DFT results

A sheet of V2S3Se was studied in HSEsol, where its maximum local spin moment equals 1.145 μ_B.
Within rev-vdW-DF2, hexagonal Mo3VTe8 [P-6m2, #187] ((0001) plane strained biaxially by +1.5%) is found to have a maximum local spin moment of 0.845 μ_B, a total energy per atom referenced to zero strain of 4.614 meV atom⁻¹ and an avg. in-plane stress (+ = tension) of 1.952 GPa.
ZnMn3O7 [R-3] (+2% biaxial strain in the (0001) plane, other dimensions held) was studied in PBEsol, where its maximum local spin moment equals 2.458 μ_B, its total energy per atom referenced to zero strain equals 9.490 meV atom⁻¹ and its avg. in-plane stress (+ = tension) equals 7.454 GPa.
Within PBEsol, trigonal TiMo2ReS8 [P3m1, #156] is found to have a maximum local spin moment of 0.263 μ_B.
hexagonal FeI3O9 [P6_3, #173] was studied in LDA (remark: not the ground state; doubtful: it relaxed to a cell whose proportions differ from the given one's by over 8%), where its maximum local spin moment equals 3.953 μ_B. Experiment gives it an ordered moment of 4.08 μB (for Fe, 1.6 K, neutron powder diffraction).
cubic Co5ZnO8 [F-43m, #216] was studied in PBE+U, where its maximum local spin moment equals 2.650 μ_B.
VFeP2S6 [C2] (at 2 GPa) was studied in HSE06, where its maximum local spin moment equals 3.430 μ_B.
Within rSCAN, hexagonal MnSe [P6_3/mmc, #194] (under biaxial strain of +1.5% in the (10-10) plane, other dimensions fixed) is found to have a maximum local spin moment of 4.124 μ_B.
Within r2SCAN, monoclinic LiNiP2O7 [C2, #5] ((100) plane strained biaxially by -1.6%) is found to have a maximum local spin moment of 0.941 μ_B, a total energy per atom referenced to zero strain of 4.010 meV atom⁻¹ and an avg. in-plane stress (+ = tension) of -4.023 GPa.
spinel MnRh2O4 was studied in LDA, where its maximum local spin moment equals 4.270 μ_B.
tetragonal BaMnPAs [I4/mmm, #139] was studied in PBEsol, where its maximum local spin moment equals 2.814 μ_B.
rhodochrosite (MnCO3) [R-3c] (-1.5% biaxial strain in the (10-10) plane) was studied in LDA+U, where its maximum local spin moment equals 4.578 μ_B. Measurements on unstrained MnCO3 (calcite, R-3c) find an ordered moment of 5 μB (for Mn).
Within PBE, cubic BaNiP [P2_13, #198] is found to have a maximum local spin moment of 0.000 μ_B.
A free-standing 2D crystal of InCr2FeO4I4 was studied in r2SCAN+rVV10 (remark: not the ground state), where its maximum local spin moment equals 3.792 μ_B.
monoclinic ZrVSe4 [Pc, #7] ((001) plane strained biaxially by +1.6%) was studied in HSEsol, where its maximum local spin moment equals 1.759 μ_B.
Within r2SCAN, Li6V2O7 [C2/m] is found to have a maximum local spin moment of 0.940 μ_B.